First-principles data

We ran DFT-PBE on HfTi3Si4 [P21/m] and found that its atomic volume is 15.6 Å3/atom.
When MgCo2O3 [P3m1] (at 16 GPa) is calculated with CHGNet 0.3.0 (machine-learned potential) (remark: doubtful: it relaxed to a cell whose proportions differ from the given one's by over 8%), the atomic volume is 10.8 Å3/atom.
We ran DFT-PBEsol on TiW3Co8 [P-4m2] and found that its mean density of states in a window of roughly ±0.4 eV centred on EF is 1.531 states/eV per atom, its spin polarisation of the electronic states near the Fermi level is -10.16 % and its maximum site-projected spin moment is 0.367 Bohr magnetons.
We ran PET-OMat-S (machine-learned potential) on ZnIr [Pm-3m] and found that its bulk elastic modulus is 204 GPa.
When Mo2SeS3 [P3m1] (+1.6% biaxial strain in the (0001) plane, other dimensions held) is calculated with GFN1-xTB (tight binding) (remark: doubtful: it relaxed to a cell whose proportions differ from the given one's by over 8%), the electron effective mass m* is 0.79 mₑ.
When Fe2CoPd [P4/mmm] (-1.5% biaxial strain in the (001) plane) is calculated with vdW-DF-cx, the calculated VBM–CBM gap is 0.00 eV.
We ran DFT-PBEsol on MgZnAl4O8 [F-43m] and found that its electron effective mass m* is 0.36 mₑ.
We ran DFT-PBEsol on HfMoSi [P3m1] and found that its ΔEf is -0.11 eV/atom.
When cubic GeTe [Fm-3m] is calculated with DFT (LDA), the GH is 47.56 GPa, the isotropic Young's modulus in the Voigt–Reuss–Hill (VRH) scheme is 113.0 GPa, the c11 is 185.5 GPa, the c12 is -2.14 GPa, the c44 is 29.07 GPa and the Voigt-Reuss-Hill Poisson ratio ν_VRH is 0.188. Measurements on GeTe (R3m) find a shear modulus of 20 GPa (resonant ultrasound spectroscopy at room temperature) and a Young's modulus of 50.9 GPa (resonant ultrasound spectroscopy at room temperature). Measurements on GeTe (rhombohedral, R3m) find a Poisson's ratio of 0.25 (ceramic, 300 K, derived from ultrasonic sound velocities).
When WMoS4 [P-6m2] ((0001) plane strained biaxially by +4.5%) is calculated with PBE+D3(BJ), the strain energy Es is 58.06 meV per atom and the ⟨σ∥⟩ (tension positive) is 11.24 GPa.
We ran PET-OMat-S (machine-learned potential) on GeSc2SeTe3 [Imm2] and found that its lowest optical phonon frequency at Γ (imaginary shown as negative) is -60.76 cm⁻¹.
When a nanosheet of Mg2Br3F is calculated with DFT-PBEsol (remark: doubtful), the E_vac − E_VBM is 6.20 eV.